{"formula": "ordered Li3P0.5As0.5", "sg": "P-6m2, hexagonal", "case": "biaxial ε∥ = +3%, (10-10) plane", "xc": "AM05", "mean atomic volume [A^3/atom]": 16.3}
{"formula": "wurtzite indium(III) arsenide", "sg": "P63mc, hexagonal", "case": "biaxial ε∥ = +1.5%, (0001) plane", "lab value": "InAs (P63mc): highest zone-centre phonon 217.2 cm⁻¹ (nanostructure, 78 K, Raman scattering)", "xc": "LDA", "remark": "without LO-TO splitting", "highest optical phonon frequency at Γ [cm⁻¹]": 207}
{"formula": "Ni3ISn2N", "sg": "R3m, rhombohedral", "case": "[1-100] axis strained by -1.5%, remaining dimensions unchanged", "xc": "vdW-DF-cx", "computed energy gap [eV]": 0.00}
{"formula": "GeSi2", "sg": "P-3m1, trigonal", "case": "uniaxial strain ε = +1.2% along [1-100]", "xc": "PBEsol", "mean atomic volume [A^3/atom]": 21.0}
{"formula": "In2B5P2Sb5", "sg": "Cm", "xc": "PET-OMat-S (machine-learned potential)", "ΔHf [eV atom⁻¹]": 0.36}
{"formula": "rutile cobalt fluoride", "case": "under +2.25% shear between [100] and [001]", "xc": "PBEsol", "remark": "doubtful: the gap is so narrow that the bands may be crossed or inverted", "computed energy gap [eV]": 0.03}
{"formula": "cubic CsCdCl3", "sg": "Pm-3m", "lab value": "a = 5.2 Å (diffraction); CsCdCl3 (P63/mmc): density 3.96 g/cm³ (single crystal, measured density)", "xc": "PBEsol", "D_calc [g/cm³]": 4.161, "mean NN distance [angstrom]": 2.814, "unit cell dimension a [angstrom]": 5.197, "⟨dNN⟩ (Cd site, 6-fold coordination) [angstrom]": 2.598}
{"formula": "Pt4Se5Te3", "sg": "P3m1", "case": "+3% uniaxial strain along [1-100], other dimensions held", "xc": "PBE+D3(BJ)", "near-Fermi-level density of states (DOS, window half-width ≈ 0.4 eV) [states/eV per atom]": 0.332, "energy difference ΔE with respect to the unstrained lattice [meV atom⁻¹]": 10.06, "stress along the uniaxial loading direction (positive for tension) [GPa]": 4.977}
{"formula": "wurtzite gallium(III) phosphide", "lab value": "GaP (P63mc): band gap 2.19 eV (nanostructure, film, 10 K, photoluminescence excitation)", "xc": "GW (G0W0@PBE)", "computed energy gap [eV]": 2.12}
{"formula": "TaVO4", "sg": "Cmmm, orthorhombic", "case": "biaxial ε∥ = -0.5%, (100) plane", "xc": "PBE", "net magnetization [μB/atom]": 0.33}
{"formula": "ZrVCN", "sg": "P4/mmm", "xc": "PBEsol", "remark": "doubtful", "bulk modulus K [GPa]": 276}
{"formula": "copper thiophosphate", "sg": "Pm, monoclinic", "case": "biaxial ε∥ = -0.8%, (001) plane", "lab value": "unstrained Cu3PS4 (Pmn21): volume 17.52 Å³/atom (diffraction)", "xc": "PET-OMAD-S (machine-learned potential)", "mean atomic volume [A^3/atom]": 16.9}
{"formula": "NbBiZn2N4", "sg": "Pm, monoclinic", "case": "biaxial ε∥ = +1.5%, (010) plane", "xc": "PBEsol", "εzz (z normal to the (010) plane) [%]": -0.836}
{"formula": "CoNiAl2", "sg": "P2/m", "xc": "PET-OMat-S (machine-learned potential)", "GH [GPa]": 69.27, "E_VRH [GPa]": 182.2, "Poisson's ratio (Hill)": 0.315, "aggregate compressional wave velocity VP [km/s]": 6.529, "isotropic aggregate VS [km/s]": 3.392, "θD from the mean sound velocity [K]": 496.0}
{"formula": "AuSbTe2", "sg": "P3m1", "xc": "PBEsol+D3(BJ)", "remark": "doubtful: it includes the strain energy of another functional's geometry", "ΔHf [eV atom⁻¹]": 0.25}
{"formula": "Ge2Sc2Te5", "sg": "P-3m1, trigonal", "case": "ordered P-3m1 structure with 29% unlike-atom pairs", "xc": "vdW-DF-cx", "mean atomic volume [A^3/atom]": 28.3}
{"formula": "Cu6CTe", "sg": "P-6m2", "xc": "PBE+rVV10L", "remark": "doubtful: it includes the strain energy of another functional's geometry", "ΔHf [eV atom⁻¹]": 0.63}
{"formula": "La3YO6", "sg": "Pm", "case": "-1% biaxial strain in the (001) plane", "xc": "LDA", "computed energy gap [eV]": 3.67}
{"formula": "lead iron tantalate", "sg": "P4/mmm, tetragonal", "case": "biaxial ε∥ = +1%, (100) plane", "lab value": "unstrained Pb2FeTaO6 (alloy, R3m): ordered moment 3.08 μB (for Fe, 10 K, neutron powder diffraction)", "xc": "PBE", "near-Fermi-level density of states (DOS, window half-width ≈ 0.2 eV) [states/eV per atom]": 0.260, "DOS spin polarization near EF [%]": -54.08, "maximum local spin moment [Bohr magnetons]": 3.556, "energy difference ΔE with respect to the unstrained lattice [meV atom⁻¹]": 1.962, "mean in-plane stress (negative in compression) [GPa]": 2.628}
{"formula": "Ta2ScLuO8", "sg": "Cm, monoclinic", "case": "uniaxial strain ε = -2% along [100]", "xc": "PW91", "mean atomic volume [A^3/atom]": 14.4}
{"formula": "PtTiSi2", "sg": "Pmn21, orthorhombic", "case": "biaxial ε∥ = +1.5%, (001) plane", "xc": "optB88-vdW", "near-Fermi-level density of states (DOS, window half-width ≈ 0.2 eV) [states/eV per atom]": 0.446}
{"formula": "ordered Si0.5Ge0.5", "sg": "I-4m2, tetragonal", "xc": "PBEsol", "near-Fermi-level density of states (DOS, window half-width ≈ 0.2 eV) [states/eV per atom]": 0.371, "Fermi-surface average of vF [10⁵ m/s]": 13.41}
{"formula": "TlGaOSe", "sg": "Pmm2", "xc": "MACE-MPA-0 (machine-learned potential)", "ΔHf [eV atom⁻¹]": -0.92}
{"formula": "ordered CsAlBr1.5Cl1.5", "sg": "Fmm2, orthorhombic", "case": "at the lattice parameters of Cs2Tl2Br3Cl3", "xc": "PBEsol", "⟨dNN⟩ (Al site, 6-fold coordination) [angstrom]": 2.837}